| Compound | Space group | Case | measured | Method | Remark | Result |
|---|---|---|---|---|---|---|
| osmium (Os) | P6₃/mmc, #194 | - | volume 13.99 Å³/atom (diffraction) | LDA | - | cell volume per atom 13.7 Å3/atom |
| Ni3Si | Pm-3m | -2.4% uniaxial strain along [110] | - | GFN1-xTB (tight binding) | - | cell volume per atom 12.5 Å3/atom |
| Pd2CuIn | P-6m2 | - | - | revPBE | - | density of states within about 0.2 eV of the Fermi energy 0.406 states/eV per atom; average Fermi velocity 6.399 10⁵ m/s |
| Mg₄Rh₃Au | Im3̄m, #229 | - | - | PBEsol | - | formation enthalpy -0.48 eV atom⁻¹ |
| D022 TiAl3 | I4/mmm | -0.75% biaxial strain in the (001) plane | - | EAM (force field) | doubtful: it relaxed to a cell whose proportions differ from the given one's by over 8% | E(ε) − E(0) 0.949 meV per atom; average in-plane normal stress (+ tensile, − compressive) -1.237 GPa |
| LaIn₃ | Pm3̄m, #221 | +1.5% [110] uniaxial strain | - | revPBE | doubtful | average Fermi velocity 5.718 10⁵ m/s |
| NbVC | P3m1 | - | - | PBEsol | - | cell volume per atom 12.2 Å3/atom |
| rorisite (CaFCl) | P4/nmm, #129 | biaxial ε_∥ = +1.5%, (001) plane | unstrained CaFCl (P4/nmm): volume 17.23 Å³/atom (diffraction) | PBEsol | - | cell volume per atom 16.9 Å3/atom |